With SevenNet-0 (machine-learned potential), we obtain for tetragonal FeCoNi [#107] (remark: doubtful: it relaxed to a cell whose proportions differ from the given one's by over 8%) an average volume per atom of 10.9 Å^3/atom.
Calculations on tetragonal Y$_3$Si$_6$N$_{11}$ [#100] (P = 3 GPa) with GFN1-xTB (tight binding) yield an average volume per atom of 12.4 Å^3/atom.
Calculations on orthorhombic Sr$_2$CaTi$_3$O$_9$ [#65] (-2% uniaxial deformation along [010]) with MACE-MPA-0 (machine-learned potential) yield an average volume per atom of 12.0 Å^3/atom.
Calculations on LiAg7O4 [C2/m] (-1.5% biaxial strain in the (100) plane) with PBEsol yield an average volume per atom of 16.5 Å^3/atom.
With PBE, we obtain for cubic Na$_3$OI [#221] (+2.4% (001) biaxial strain) an average volume per atom of 22.0 Å^3/atom.
With PET-OMAD-S (machine-learned potential), we obtain for orthorhombic KLuSn$_2$O$_6$ [#38] (P = 1.5 GPa) an average volume per atom of 13.3 Å^3/atom.
With PBE, we obtain for hexagonal SnO$_2$ [#180] (P = 4 GPa) an average volume per atom of 21.2 Å^3/atom. In experiments on SnO2 (P42/mnm) at ambient pressure, the volume is 11.91 Å³/atom (diffraction).
With LDA, we obtain for orthorhombic LiLaVAs$_2$ [#47] (non-spin-polarized) an average volume per atom of 18.2 Å^3/atom.
With PBE, we obtain for tetragonal ordered Mg$_{0.5}$Hg$_{0.5}$S [#115] an average volume per atom of 24.9 Å^3/atom.
Calculations on Si2C3 [I-4m2] (+1.2% uniaxial strain along [001]) with LDA yield an average volume per atom of 9.2 Å^3/atom.
With PBEsol, we obtain for rhombohedral BePbAs$_2$ [#160] an average volume per atom of 23.1 Å^3/atom.
Calculations on SbNbAs2Cl2 [P-6m2] with optB88-vdW yield an average volume per atom of 22.6 Å^3/atom.
Calculations on trigonal tungsten vanadium sulfide (WVS4) [P-3m1, no. 164] ((0001)-plane biaxial strain: -1%) with PBE+D3(BJ) yield an average volume per atom of 16.6 Å^3/atom.
With Stillinger-Weber (force field), we obtain for trigonal ordered ZnSe$_{0.5}$Te$_{0.5}$ [#156] an average volume per atom of 25.6 Å^3/atom.
With PBE, we obtain for monoclinic ordered Sn$_{0.125}$Si$_{0.875}$ [#6] (+1.5% (100) biaxial strain) an average volume per atom of 22.6 Å^3/atom.
With SevenNet-0 (machine-learned potential), we obtain for B-Ta$_2$O$_5$ [#15] (+1.2% (001) biaxial strain) an average volume per atom of 12.6 Å^3/atom. Experimentally, unstrained Ta2O5 (Pmmm) has a volume of 12.73 Å³/atom (diffraction).